Sn2SeTe (No. 59) by r2SCAN+SOC -> formation enthalpy -0.31 eV per atom
AlB2N3 (No. 44), -1.5% uniaxial strain parallel to [010] by r²SCAN -> E_strained − E_unstrained 3.295 meV per atom, uniaxial stress σ (positive in tension) -9.423 GPa
CdRb2F2Cl2 (No. 139) by HSE06 (remark: without LO-TO splitting) -> highest-frequency Γ mode without LO–TO splitting 288 cm⁻¹
Pt5SnSi (P4/mmm) by SevenNet-0 (machine-learned potential) -> volume per atom 16.4 A^3/atom
GaInB2N4 (No. 38), +1.2% uniaxial strain parallel to [010] by r2SCAN+D3(BJ)-ATM (remark: without LO-TO splitting) -> highest-frequency Γ mode without LO–TO splitting 943 cm⁻¹
NbPb2ScO6 (No. 38) by r²SCAN -> hole effective mass m_h* harmonically averaged over directions 0.622 m_0, Hill-averaged shear modulus G_H 50.46 GPa, Young's modulus (Voigt–Reuss–Hill average) 130.7 GPa, isotropic Poisson ratio (VRH) 0.295, isotropic aggregate V_P 4.755 km/s
Sn2TeS6 (No. 162) by rVV10 -> volume per atom 24.3 A^3/atom
Zr2WSi6 (C222) by HSE06 -> electronic DOS in a window of about ±0.2 eV centered on the Fermi energy 0.191 states/eV per atom
Zr4C2AsSe (P-6m2) by PBEsol+SOC -> electronic DOS in a window of about ±0.2 eV centered on the Fermi energy 0.394 states/eV per atom
NbTa2HfC4 (No. 47) by r²SCAN -> formation enthalpy -0.85 eV per atom
CdPt2Sc (No. 119), same cell size and shape as ScPt2In by BEEF-vdW -> theoretical band gap E_g 0.00 eV
Au2BeI3Br (No. 8) by PBE0 -> theoretical band gap E_g 2.92 eV
RuLaBa2O6 (No. 148), +1% uniaxial strain parallel to [11-20] by HSE06 (remark: not the ground state) -> maximum spin magnetic moment on a single atom 1.886 μB, E_strained − E_unstrained 0.436 meV per atom, uniaxial stress σ (positive in tension) 1.097 GPa [observed: unstrained RuLaBa2O6 (P-1): ordered moment 1.96 μB (powder, for Ru, neutron diffraction)]
TaWRu4Ir2 (C2/m) by HSE06 -> formation enthalpy -0.35 eV per atom
Cs2Ge2O3 (No. 166) by r2SCAN0 -> theoretical band gap E_g 2.79 eV
MoAs2 (No. 12), +4.5% uniaxial strain parallel to [001] by MACE-MPA-0 (machine-learned potential) -> lowest optical phonon frequency at Γ (imaginary shown as negative) 126.5 cm⁻¹